compound	symmetry	system	functional	remark	result	experimental value
TiHfMoC$_3$	Imm2	-	HSE12s	-	N(E) within ~0.2 eV of E$_F$ 0.265 states/eV per atom	-
Mg$_2$SiO$_4$	P$\bar{3}$m1	+2.4% [1$\bar{1}$00] uniaxial strain, lateral dimensions fixed	r2SCAN meta-GGA	-	lowest zone-centre optic mode frequency (negative when imaginary) 156.2 cm-1; ⟨ε$_∞$⟩ 2.703; isotropically averaged refractive index n(λ → ∞) 1.644	unstrained Mg2SiO4 (forsterite): refractive index = 1.67 (at 589 nm, single value for birefringent crystal)
CaAuF$_5$	P$\bar{1}$	-	GGA-PBEsol	-	lattice constant a 4.279 Å; lattice parameter b 5.231 Å; cell length c 5.907 Å; density 4.503 g/cm³; mean distance to the closest neighbouring atom 1.986 Å	-
LiYSe$_2$	I4$_1$/amd	at the lattice parameters of LiYS$_2$	r2SCAN meta-GGA	without LO-TO splitting	highest phonon wavenumber at q = 0 (without LO–TO splitting) 256 cm-1	-
CdZn$_2$SSe$_2$	Cm	under uniaxial strain of +2% in the [100] direction	r2SCAN meta-GGA	without LO-TO splitting	highest phonon wavenumber at q = 0 (without LO–TO splitting) 291 cm-1	-
ScAg$_2$Sb	P4/mmm	-	GGA-PBEsol	-	lowest zone-centre optic mode frequency (negative when imaginary) 56.12 cm-1; basal-plane ρ$_e$-ph at room temperature 16.56 μΩ cm; c-axis resistivity due to electron-phonon scattering at room temperature 39.91 μΩ cm; λ$_{ep}$ 0.286; mean free path of electrons at room temperature 9.116 nm	-
Ni$_2$Zn$_2$Ge	P$\bar{3}$m1	-	SevenNet-0 (machine-learned potential)	-	lowest zone-centre optic mode frequency (negative when imaginary) 95.69 cm-1	-
SrMg$_2$Ag$_3$	P6/mmm	-	HSEsol	-	N(E) within ~0.2 eV of E$_F$ 0.338 states/eV per atom	-
CaLuLiS$_3$	C2/m	-	DD-r2SCANH+SOC	-	calculated VBM–CBM gap 3.07 eV	-
KNa$_2$RbAg$_2$Bi$_2$	Pm	-	GGA-PBEsol	-	hole effective mass m$_h$* harmonically averaged over directions 0.573 mₑ; modulus of rigidity (Hill average) 7.04 GPa; polycrystalline Young's modulus (Hill) 18.84 GPa; highest zone-center phonon frequency of the computed cell 174.0 cm-1; polycrystalline Poisson's ratio ν (Hill average) 0.338; speed of sound (longitudinal, polycrystalline) 2.351 km/s	-
Y$_2$CoRu$_3$P$_4$	C222	under biaxial strain of +1% in the (001) plane	r2SCAN+SOC	-	N(E) within ~0.2 eV of E$_F$ 0.475 states/eV per atom	-
TaAgCu$_4$	F$\bar{4}$3m	-	PET-OMAD-S (machine-learned potential)	-	incompressibility 168 GPa	-
CsBi2F7	Cmmm	-	r2SCAN meta-GGA	-	lattice constant a 7.285 Å; lattice parameter b 11.88 Å; cell length c 4.541 Å; density 5.780 g/cm³; mean distance to the closest neighbouring atom 2.393 Å; shortest Bi nearest-neighbour distance 2.282 Å	-
Sn2PbSi	I-42d	-	r2SCAN meta-GGA	-	N(E) within ~0.4 eV of E$_F$ 0.082 states/eV per atom	-
Mg2Al3InO8	Cm	-	HSE06 hybrid DFT	-	calculated direct gap E$_g$,dir 5.294 eV	-
BiNbO$_4$	C2/c	-	GGA-PBEsol	-	lowest zone-centre optic mode frequency (negative when imaginary) 76.18 cm-1; ⟨ε$_∞$⟩ 6.906; orientation-averaged phonon thermal conductivity at room temperature 2.196 W/(m·K); direction-averaged lattice contribution to the thermal conductivity at room temperature with every element isotopically pure 2.197 W/(m·K); isotropically averaged refractive index n(λ → ∞) 2.628	-
Ni5Au	P4/mmm	-	GGA-PBEsol	-	incompressibility 214 GPa	-
CdZn2S3	Cc	at 8 GPa	DFT-LDA	-	volume 18.9 Å3/atom	-
In$_2$AlBAs$_4$	Amm2	-	PET-OMAD-S (machine-learned potential)	-	incompressibility 68 GPa	-
Ga$_2$AlPSb$_2$	P3m1	-	HISS	-	single-crystal elastic constant C44 37.17 GPa; polycrystalline Poisson's ratio ν (Hill average) 0.242; empirically predicted hardness H$_V$ 6.328 GPa; speed of sound (longitudinal, polycrystalline) 5.089 km/s; polycrystalline shear wave velocity 2.970 km/s; Debye temperature Θ$_D$ from the average sound velocity 332.4 K	-
ZnS	P3m1	-	DD-r2SCANH	doubtful: the k-mesh, or the interpolation on it, may be too coarse	calculated VBM–CBM gap 3.84 eV	ZnS (phase not stated): band gap = 3.68 eV (bulk, approximate value)
Hf$_5$InPt$_4$	C2/m	-	MACE-MPA-0 (machine-learned potential)	-	volume 21.2 Å3/atom	-
Al3GaInN5	Imm2	-	TASK	-	m$_e$* 0.29 mₑ	-
Mn$_5$S$_2$Te$_3$	R3m	at the lattice parameters of Zn$_5$S$_2$Te$_3$	HSE06 hybrid DFT	-	magnetization M 2.50 μ_B/atom	-
Sc$_2$Se$_2$Te	Immm	-	GGA-PBEsol	-	lowest zone-centre optic mode frequency (negative when imaginary) 48.14 cm-1	-
Pt2NiIn	P4/mmm	-	HSE06 hybrid DFT	-	N(E) within ~0.2 eV of E$_F$ 0.323 states/eV per atom; spin polarisation of the electronic states near the Fermi level -39.11 %; largest single-site spin moment (m$_{max}$) 1.143 μ_B	-
AgLiSn$_2$Br$_6$	R3	-	DFT-LDA	-	hole effective mass m$_h$* harmonically averaged over directions 2.497 mₑ	-
Sb2STeSe	P2/m, no. 10	-	rVV10	-	modulus of rigidity (Hill average) 21.18 GPa; polycrystalline Young's modulus (Hill) 53.41 GPa; highest zone-center phonon frequency of the computed cell 194.2 cm-1; ΔE$_{mix}$ vs. R$\bar{3}$m Sb$_2$STe$_2$ and R$\bar{3}$m Sb$_2$SSe$_2$ 2.403 meV per atom; polycrystalline Poisson's ratio ν (Hill average) 0.261	-
YScAl$_2$N$_4$	P2/m	under biaxial strain of +1.2% in the (001) plane	r2SCAN meta-GGA	-	volume 10.9 Å3/atom	-
Zn3MoN4	Pmn21	-3% biaxial strain in the (001) plane	vdW-DF-cx	-	volume 11.8 Å3/atom	unstrained Zn3MoN4 (Pmn21): volume = 12.33 Å³/atom (295 K, diffraction)
ReB2-type RuB2	P63/mmc	-	optB88-vdW	-	volume 9.1 Å3/atom	RuB2 (Pmmn): volume = 8.97 Å³/atom (diffraction)
tetragonal Fe$_2$B	-	-	r2SCAN meta-GGA	-	magnetization M 1.54 μ_B/atom	saturation moment per atom = 1.27 μB (CuAl2 type)